1. tetragonal AlGa$_{2}$As$_{3}$ (#119), Va$_{Ga}^{0}$, 54-atom cell: RPBE (remark: doubtful: the moment doesn't fit the electron count, so bands are partly filled on this k-mesh) net μ$_{spin}$ per cell 1.25 μB, maximum local spin moment 0.240 μB
2. D011 nickel trialuminide, (010) slab, 3.7 Å film: DFT (PBE) surface energy σ 1.66 J m-2
3. RuNiGeSi (P21/m), (001) surface, 12.9 Å film: DFT (PBE) WF 4.49 eV
4. orthorhombic SnGeSSe (#26): HSE06@PBE computed min. direct gap 1.414 eV
5. rhombohedral cobalt metastannate (#148): PBE+rVV10L computed E$_{g}$ 0.00 eV
6. alpha-argentic fluoride (#61): DFT-LDA computed E$_{g}$ 0.00 eV; vs experiment: band gap = 2.2 eV (alpha-AgF2, ceramic, spectroscopic ellipsometry)
7. rhombohedral WSSe (#160), two-dimensional structure, 2 layers: PBE+D3(BJ) cleavage energy E$_{cl}$ 0.63 J m-2
8. monoclinic In$_{2}$Al$_{8}$P$_{5}$Sb$_{4}$As (#8): DFT (PBE) hole conductivity effective mass (directional harmonic mean) 0.290 m₀, ΔE$_{mix}$ vs. Cm In$_{2}$Al$_{8}$P$_{5}$Sb$_{5}$ and Cm In$_{2}$Al$_{8}$P$_{5}$As$_{5}$ 6.309 meV per atom
9. trigonal TaNbTiN$_{3}$ (#143), Va$_{Ti}^{0}$, 36-atom cell, from the pure elements: DFT (PBEsol) E$_{form}$ 6.49 eV
10. 2H-stannic sulfide: PBE+D2 computed min. direct gap 1.695 eV; vs experiment: smallest direct gap = 2.88 eV (CdI2 type (C6), direct transition, optical absorption)
11. hexagonal zinc monoselenide, Va$_{Zn}^{0}$, 36-atom cell: PBE+D3 computed max. energy gap near E$_{F}$ 1.679 eV, computed energy gap between occupied and unoccupied states 0.000 eV; vs experiment: undoped ZnSe (wurtzite, P63mc): band gap = 2.8 eV
12. orthorhombic TaNb$_{3}$O$_{8}$ (#65), (100) slab, 3.5 Å film: DFT (PBEsol) WF 5.53 eV